Calculated properties

Calculations on T′-lanthanum copper oxide ((001) plane strained biaxially by -2%) with PBEsol yield a cell volume per atom of 13.6 Å^3/atom. Experimentally, unstrained La2CuO4 (Cmce) has a volume of 13.58 Å³/atom (diffraction).
Calculations on AsGa4N2P in Pm with PBEsol yield a cell volume per atom of 16.0 Å^3/atom.
With PET-OMAD-S (machine-learned potential), we obtain for N3Sc2Y in P21/m a K0 of 186 GPa.
Calculations on RbInSe in Cmcm with LDA (remark: without LO-TO splitting) yield a maximum zone-center phonon frequency (no LO-TO splitting) of 192 cm-1.
Calculations on MoS2Se6Ti2W in Pmm2 ((010) plane strained biaxially by -2%) with rVV10 (remark: without LO-TO splitting) yield a maximum zone-center phonon frequency (no LO-TO splitting) of 368 cm-1.
Calculations on Pd2YZr in Amm2 with PET-MAD-S 1.6 (machine-learned potential) (remark: without LO-TO splitting) yield a maximum zone-center phonon frequency (no LO-TO splitting) of 184 cm-1.
Calculations on CaSF in C2/m with SOGGA yield a G_VRH of 14.89 GPa, a Hill-averaged Young's modulus of 41.52 GPa and a VRH Poisson's ratio of 0.395.
With B1WC, we obtain for ordered Ba0.2Ca0.8Te in C2/m a calculated VBM–CBM gap of 2.19 eV.
Calculations on SiGeO4 in P1 (at 4 GPa) with HSE06 yield a calculated VBM–CBM gap of 6.58 eV.
With PBEsol, we obtain for HfPd3 in Pm-3m an electronic density of states near the Fermi level (within about 0.4 eV) of 0.447 states/eV per atom and a highest Gamma-point phonon wavenumber of the calculated cell of 217.2 cm-1.
Calculations on CZSiS (Cu2ZnSiS4) in Pc ((100) plane strained biaxially by -1.2%) with PBEsol yield an E(ε) − E(0) of 2.221 meV atom⁻¹ and an average in-plane stress (σxx + σyy)/2 (tensile > 0) of -1.705 GPa.
With mBEEF, we obtain for RbMgAgTe2 in I-4m2 (-1% uniaxial strain along [001]) a cell volume per atom of 32.5 Å^3/atom.